{"compound": "FeAs2O", "space_group": "Pmc2_1", "system": "[100] axis strained uniaxially by -2.4%", "method": "rVV10", "volume [Å³/atom]": 19.3}
{"compound": "Cs2SrPb2Se2S2", "space_group": "C2/m", "method": "mTASK", "remark": "doubtful", "mean electron mass [m_e]": 0.53}
{"compound": "CoSbTe", "space_group": "P213", "method": "r²SCAN", "volume [Å³/atom]": 20.3}
{"compound": "Nb2Ni", "space_group": "I4/mcm", "system": "+2.4% (100) biaxial strain", "method": "DFT-LDA", "density of states within about 0.2 eV of the Fermi level [states/eV per atom]": 1.208}
{"compound": "MnRh2Ga", "space_group": "Fm-3m", "system": "[001] axis strained uniaxially by +0.75%", "method": "r²SCAN", "density [g/cm³]": 10.04, "mean distance to the nearest neighbour [Å]": 2.609, "shortest distance from Mn to its first shell of neighbours [Å]": 2.609, "longest distance from Mn to its first shell of neighbours [Å]": 2.609, "mean transverse strain [%]": -0.256}
{"compound": "BaPtS", "space_group": "P6_3/mmc", "method": "GGA-PBEsol", "density of states within about 0.2 eV of the Fermi level [states/eV per atom]": 0.165}
{"compound": "CuInTe2", "space_group": "I-42d", "system": "-1.5% biaxial strain in the (110) plane", "experiment": "CuInTe2 (I-42d): band gap 0.97 eV (single crystal, 300 K, direct, n-type, In-annealed, optical absorption)", "method": "revM06", "theoretical smallest direct gap [eV]": 2.511}
{"compound": "zinc metagermanate (ZnGeO3)", "space_group": "C2/m", "method": "mBEEF", "remark": "doubtful: it includes the strain energy of another functional's geometry", "energy of formation [eV/atom]": -1.72}
{"compound": "magnesium telluromolybdate (MgMoTeO6)", "space_group": "P312", "experiment": "MgMoTeO6 (P21212): volume 13.12 Å³/atom (296 K, diffraction)", "method": "LDA+U", "volume [Å³/atom]": 11.5}
{"compound": "Pt8NiPd", "space_group": "P4/m", "system": "+1.6% (001) biaxial strain", "method": "GGA-PBEsol", "remark": "without LO-TO splitting", "top optical phonon [cm-1]": 204}
{"compound": "Cs2TeO4", "space_group": "I-42m", "system": "on the lattice of Rb2TeO4", "method": "r²SCAN", "lowest optical phonon at the zone centre (negative if imaginary) [cm⁻¹]": -64.75, "mean electronic relative permittivity": 2.235, "long-wavelength refractive index (mean over directions)": 1.495, "birefringence (extraordinary less ordinary index)": -0.014}
{"compound": "α-titanium", "system": "(10-10) plane strained biaxially by +2.4%, remaining dimensions unchanged", "method": "HSE", "lowest optical phonon at the zone centre (negative if imaginary) [cm⁻¹]": -66.15}
{"compound": "GaScAl3N5", "space_group": "P1", "method": "r²SCAN", "remark": "doubtful", "mean electron mass [m_e]": 0.72}
{"compound": "RuSi", "space_group": "Pnma", "method": "PET-OMat-S (machine-learned potential)", "volume [Å³/atom]": 13.6}
{"compound": "GePtO4", "space_group": "I4_1md", "method": "HSE", "remark": "without LO-TO splitting", "top optical phonon [cm-1]": 863}
{"compound": "In3Al2P2Sb3", "space_group": "R3m", "method": "N12", "volume [Å³/atom]": 28.1}